Calculated properties

GeO₂ (space group Pna2₁, no. 33); WC; calculated band gap Eg: 3.8 eV; vs measured: GeO2 (rutile, P42/mnm): band gap = 4.68 eV (10 K, optical absorption)
AlBaGaS₃Se (space group Aem2, no. 39); r2SCAN; mean atomic volume: 27 Å^3/atom
Na2NiPbO4 (space group P2/m), neutral Na vacancy (site 1 of 2), 32-atom cell; r2SCAN; total spin magnetic moment of the cell: 7 μ_B; max. atomic spin moment ms: 1.646 μ_B
Pb (space group I4₁/amd, no. 141); MGGAC; electronic density of states near the Fermi level (within about 0.4 eV): 0.561 states/eV per atom
Rb2PdBr2ClI (space group Amm2); LAK; mean atomic volume: 38 Å^3/atom
Ag₃Pt₂ (space group P2/m, no. 10), neutral Pt monovacancy (next to 10 Ag and 2 Pt), 40-atom cell; HSE06; electronic density of states near the Fermi level (within about 0.4 eV): 0.343 states/eV per atom
LiLuSTe (space group P3m1); AM05 (remark: doubtful: it includes the strain energy of another functional's geometry); enthalpy of formation: -1.5 eV atom⁻¹
Pu₂Rh₉Ta (space group P3̄m1, no. 164); LDA; enthalpy of formation: -0.4 eV atom⁻¹